How well do first-principles methods describe C22F14 (C2/m)?

Volume
- calculated, r2SCAN+D3(BJ): 12.09 Å³/atom
- calculated, PET-MAD-S 1.6+D3(BJ) (machine-learned potential): 12.34 Å³/atom
- calculated, LDA: 11.34 Å³/atom
- calculated, HSE06+D3: 12.68 Å³/atom
- calculated, optPBE-vdW: 12.32 Å³/atom
- calculated, PET-OMAD-S+D3(BJ) (machine-learned potential): 12.79 Å³/atom
- calculated, rVV10: 12.16 Å³/atom
- calculated, r2SCAN+rVV10: 11.79 Å³/atom
- expt.: 12.50 Å³/atom (diffraction)